Q: What does r2SCAN meta-GGA give for the lithium indium selenide LiIn₅Se₈ (F4̄3m, #216)?
A: The r2SCAN electronic dielectric constant is 8.05.

Task: estimate the r2SCAN meta-GGA result for KHg₄Ga₅Se₆S₆ (P1, #1).
Answer: r2SCAN electronic dielectric constant 6.49

Task: estimate the r2SCAN meta-GGA result for BaLuCdPSe2 (Cmcm).
Answer: r2SCAN electronic dielectric constant 7.27

Q: What does r2SCAN meta-GGA give for the lithium magnesium oxide Li₂Mg₂O₃ (R3̄m, #166)?
A: The r2SCAN electronic dielectric constant is 2.92.

Task: estimate the r2SCAN meta-GGA result for Ti2Co2GeTe (I-42d).
Answer: r2SCAN electronic dielectric constant 18.54

Q: What does r2SCAN meta-GGA give for the magnesium cadmium oxide MgCd₂O₃ (Cmc2₁, #36)?
A: The r2SCAN electronic dielectric constant is 4.28.

Q: What does r2SCAN meta-GGA give for Al13AsP10S3 (P3)?
A: The r2SCAN electronic dielectric constant is 6.87.

Task: estimate the r2SCAN meta-GGA result for AsPSe₃ (P2₁/c, #14).
Answer: r2SCAN electronic dielectric constant 7.91

Task: estimate the r2SCAN meta-GGA result for Tl₂Ge₅S₆ (P2₁/c, #14).
Answer: r2SCAN electronic dielectric constant 12.11

Q: What does r2SCAN meta-GGA give for K₄Li₃Tl₂Ga₃F₁₈ (P3̄m1, #164)?
A: The r2SCAN electronic dielectric constant is 2.39.

Q: What does r2SCAN meta-GGA give for the calcium magnesium telluride Ca₂MgTe₃ (P6₃/mcm, #193)?
A: The r2SCAN electronic dielectric constant is 6.37.

Task: estimate the r2SCAN meta-GGA result for Be7O6S (R3).
Answer: r2SCAN electronic dielectric constant 3.40

Task: estimate the r2SCAN meta-GGA result for the indium aluminum arsenide In₄Al₅As₉ (I4̄m2, #119).
Answer: r2SCAN electronic dielectric constant 9.65

Q: What does r2SCAN meta-GGA give for the osmium zinc aluminum silicide Os₄ZnAl₆Si (C2, #5)?
A: The r2SCAN electronic dielectric constant is 18.86.

Task: estimate the r2SCAN meta-GGA result for beryllium aluminum oxide (BeAl₂O₄) (R3̄, #148).
Answer: r2SCAN electronic dielectric constant 2.69

Q: What does r2SCAN meta-GGA give for Sb₂OSe₂ (C2/m, #12)?
A: The r2SCAN electronic dielectric constant is 9.81.

Q: What does r2SCAN meta-GGA give for the calcium bismuth sulfide Ca₆Bi₂S₉ (C2/c, #15)?
A: The r2SCAN electronic dielectric constant is 6.29.

Q: What does r2SCAN meta-GGA give for Tl₂GeO₃ (P2₁/c, #14)?
A: The r2SCAN electronic dielectric constant is 4.87.

Task: estimate the r2SCAN meta-GGA result for SrCa2GeS4 (Pm).
Answer: r2SCAN electronic dielectric constant 5.76

Task: estimate the r2SCAN meta-GGA result for the silver indium fluoride Ag₃InF₆ (P2₁/c, #14).
Answer: r2SCAN electronic dielectric constant 3.03

Q: What does r2SCAN meta-GGA give for Na₃BN₂ (P2₁/c, #14)?
A: The r2SCAN electronic dielectric constant is 3.07.

Task: estimate the r2SCAN meta-GGA result for the lanthanum bismuth aluminum oxide LaBiAl₂O₆ (Cmc2₁, #36).
Answer: r2SCAN electronic dielectric constant 4.96

Q: What does r2SCAN meta-GGA give for Li₂PbGeS₄ (I4̄2m, #121)?
A: The r2SCAN electronic dielectric constant is 6.70.

Task: estimate the r2SCAN meta-GGA result for the bismuth tungsten oxide Bi₂W₂O₉ (Pbcn, #60).
Answer: r2SCAN electronic dielectric constant 5.58

Task: estimate the r2SCAN meta-GGA result for lithium gallium sulfide (LiGaS₂) (P3m1, #156).
Answer: r2SCAN electronic dielectric constant 4.71

Q: What does r2SCAN meta-GGA give for BeGaAlO4 (Pnma)?
A: The r2SCAN electronic dielectric constant is 3.31.

Q: What does r2SCAN meta-GGA give for Ruddlesden-Popper distrontium titanate?
A: The r2SCAN electronic dielectric constant is 4.54.
Measurements on Sr2TiO4 (I4/mmm) find an electronic permittivity of 4.5 (powder, infrared reflectivity fit).

Task: estimate the r2SCAN meta-GGA result for the sodium copper chloride Na₄CuCl₅ (C2/m, #12).
Answer: r2SCAN electronic dielectric constant 2.59

Q: What does r2SCAN meta-GGA give for BeAl₂GeAs₄ (I4̄2m, #121)?
A: The r2SCAN electronic dielectric constant is 9.77.

Q: What does r2SCAN meta-GGA give for the cesium lanthanum silver selenide CsLa₂AgSe₄ (Cmcm, #63)?
A: The r2SCAN electronic dielectric constant is 5.97.

Q: What does r2SCAN meta-GGA give for iodargyrite (silver(I) iodide)?
A: The r2SCAN electronic dielectric constant is 4.67.
In experiments on AgI (P63mc), the electronic permittivity is 4.2 (β (wurtzite)).

Q: What does r2SCAN meta-GGA give for SbSe₂ (C2/m, #12)?
A: The r2SCAN electronic dielectric constant is 10.99.